Computed values

Calculations on MgCd2Te3 in I-4m2 with PET-OMat-S (machine-learned potential) yield a mean lattice thermal conductivity at 300 K of 4.790 W/(m K), a lattice thermal conductivity across the c axis at 300 K of 5.081 W/(m K) and a mean lattice thermal conductivity at 300 K with a single isotope of each element of 4.874 W/(m K).
Calculations on HfSiC2 in P-4m2 with PET-MAD-S 1.6 (machine-learned potential) yield a bulk modulus of 170 GPa.
Calculations on GaAl2P3 in I-4m2 with PBEsol yield a volume of 20 Å³/atom.
In the lab, ZrB2 (P6/mmm) shows a volume of 10.18 Å³/atom (diffraction). With r2SCAN, we obtain for AlB2-type zirconium diboride a volume of 10 Å³/atom.
Calculations on BaAuSF in P4/nmm with LAK yield a hole mass (harmonic mean over directions) of 1.003 m_e.
Calculations on rock-salt TiN in Fm-3m (+1.6% uniaxial strain along [111]) with r2SCAN yield a resistivity times mean free path, ρλ (in the basal plane) of 5.927 10⁻¹⁶ Ω m², a resistivity times mean free path, ρλ (along c) of 6.272 10⁻¹⁶ Ω m², an energy relative to the unstrained cell of 3.247 meV/atom and a uniaxial stress, positive in tension of 6.932 GPa.
Experiment gives Re (P63/mmc) a volume of 14.71 Å³/atom (diffraction). With PBEsol, we obtain for hcp rhenium a volume of 15 Å³/atom.
Calculations on CsCl-type CaCd with PET-OMAD-S (machine-learned potential) yield a bulk modulus of 36 GPa.